Task: estimate the MACE-MPA-0 (machine-learned potential) result for HgZrO2Se in P4/mmm (remark: without LO-TO splitting).
Answer: ω_max(Γ) 478 cm^-1

Task: estimate the PET-OMAD-S (machine-learned potential) result for HfVN2 in R-3m (remark: without LO-TO splitting).
Answer: ω_max(Γ) 593 cm^-1

Task: estimate the PET-OMat-S (machine-learned potential) result for Ag3In5Sn3Sb in Amm2 (remark: doubtful: it relaxed to a cell whose proportions differ from the given one's by over 8%; without LO-TO splitting).
Answer: ω_max(Γ) 135 cm^-1

Q: What does PET-OMat-S (machine-learned potential) give for Na2PbGeS4 in C2/m (remark: without LO-TO splitting)?
A: The ω_max(Γ) is 265 cm^-1.

Q: What does PBE+D3(BJ) give for PtS2 in P-3m1 (+3% uniaxial strain along [1-100]) (remark: doubtful: differences from other cells or methods may come from unequal k-meshes, smearings or other settings; without LO-TO splitting)?
A: The ω_max(Γ) is 329 cm^-1.
When PtS2 (P-3m1) is measured, the highest zone-centre phonon is 343 cm⁻¹ (film, Raman).

Task: estimate the DFT-LDA result for Hg2ZnTe3 in Imm2 (+0.75% biaxial strain in the (010) plane) (remark: without LO-TO splitting).
Answer: ω_max(Γ) 180 cm^-1

Task: estimate the DFT-LDA result for SnSi2Ge3 in I-4m2 (+2% isotropic strain within the (001) plane) (remark: without LO-TO splitting).
Answer: ω_max(Γ) 383 cm^-1

Q: What does PET-OMat-S (machine-learned potential) give for Hg2Mg5S6Te in R3m (remark: without LO-TO splitting)?
A: The ω_max(Γ) is 363 cm^-1.